First-principles data

orthorhombic MgCd2S2Se (space group Imm2); PBEsol+D3(BJ); theoretical lowest direct band-gap energy E_dir: 1.439 eV
trigonal B6Sb5P (space group P31m), shear strain of +1.5% between the [11-20] and [0001] directions; HSE; theoretical lowest direct band-gap energy E_dir: 1.659 eV
hexagonal Mg5ZnO6 (space group P-6m2), at 2 GPa; HSE; theoretical lowest direct band-gap energy E_dir: 4.699 eV
hexagonal LiO (space group P6_3/mmc); LAK; theoretical lowest direct band-gap energy E_dir: 3.015 eV [experiment: optical gap = 3.0 eV (powder, 295 K, UV/Vis diffuse reflectance)]
trigonal ZnSiN2 (space group P3m1), +1.5% [11-20] uniaxial strain, lateral dimensions fixed; DD-PBE0; theoretical lowest direct band-gap energy E_dir: 1.977 eV
3R-MoSe2 (space group R3m), +1.5% uniaxial strain along [1-100], other dimensions held; DD-RSH-CAM; theoretical lowest direct band-gap energy E_dir: 1.926 eV [experiment: unstrained MoSe2 (P63/mmc): smallest direct gap = 1.57 eV (300 K, A exciton transition energy, exciton binding not added)]
monoclinic Zr2PbGeS6Se2 (space group Cm), at 4.5 GPa; HSE06+D3(BJ); theoretical lowest direct band-gap energy E_dir: 1.165 eV
monoclinic MgH4O2Cl2 (space group C2/m); r²SCAN; theoretical lowest direct band-gap energy E_dir: 6.131 eV
trigonal Mg2SiO4 (space group P-3m1), -1.2% axial strain in the [1-100] direction; r²SCAN; theoretical lowest direct band-gap energy E_dir: 5.657 eV [experiment: unstrained Mg2SiO4 (forsterite, Pnma): band gap = 8.7 eV (300 K, normal-incidence specular reflectance)]
beta′-MoO3 (space group P21/c), -1% biaxial strain in the (001) plane; DFT-LDA; theoretical lowest direct band-gap energy E_dir: 1.366 eV [experiment: MoO3 (orthorhombic alpha-MoO3, Pnma): smallest direct gap = 3.2 eV (nanostructure, diffuse reflectance spectroscopy)]
YVO4 (space group Cmcm); RS-DDH; theoretical lowest direct band-gap energy E_dir: 5.648 eV [experiment: YVO4 (zircon, I41/amd): band gap = 3.8 eV (single crystal, optical absorption and reflectance)]
ZnCdSn3O8 (space group Cm), +1% uniaxial strain along [010]; PBEsol+U; theoretical lowest direct band-gap energy E_dir: 1.374 eV
rhombohedral ordered Sn0.125Ge0.625Si0.25 (space group R3m); HSE12; theoretical lowest direct band-gap energy E_dir: 0.802 eV
rhombohedral Cs2HfBr6 (space group R-3m); DD-RSH-CAM+SOC; theoretical lowest direct band-gap energy E_dir: 5.902 eV
cubic CH4 (space group I-43m), at 0.5 GPa; DFT-LDA; theoretical lowest direct band-gap energy E_dir: 7.535 eV
rhombohedral Ca2LaTaO6 (space group R-3); r²SCAN; theoretical lowest direct band-gap energy E_dir: 4.540 eV